Within hybrid DFT (HSE06), Bi2O2S (space group Pnnm) (under an applied pressure of 6 GPa) is found to have a lattice parameter a of 3.762 Å, a b-axis length of 11.68 Å, a lattice parameter c of 3.762 Å, a ρ_calc of 9.685 g/cc, an avg. NN distance r_NN of 2.442 Å and a shortest bond length from S to its first coordination sphere of 3.129 Å. In experiments on Bi2O2S (Pnnm), a = 3.874 Å (X-ray diffraction, on the paper's own axes).
Within r2SCAN+D3(BJ), ordered Hf0.75Ti0.25Se1.25Te0.75 (space group P3m1) (+1.6% [1-100] uniaxial strain) is found to have a lattice parameter a of 3.809 Å, a lattice parameter c of 25.54 Å, a ρ_calc of 7.109 g/cc, an avg. NN distance r_NN of 2.706 Å, a shortest bond length from Te to its first coordination sphere of 2.807 Å and a largest Te–ligand distance in the first coordination shell of 2.855 Å.
ordered Sc0.75In0.25N (space group C2/c) was studied in DFT (r2SCAN), where its lattice parameter a equals 11.12 Å, its b-axis length equals 6.440 Å, its lattice parameter c equals 5.579 Å, its ρ_calc equals 5.388 g/cc, its avg. NN distance r_NN equals 2.232 Å and its ∠(a, c) of the conventional cell equals 109.4 °.
Within r2SCAN+rVV10, TaPdTe4 (space group Cm) ((100) biaxial strain, ε = -1%) is found to have a lattice parameter a of 14.21 Å, a b-axis length of 3.780 Å, a lattice parameter c of 6.423 Å, a ρ_calc of 8.336 g/cc, an avg. NN distance r_NN of 2.706 Å and a shortest bond length from Pd to its first coordination sphere of 2.718 Å.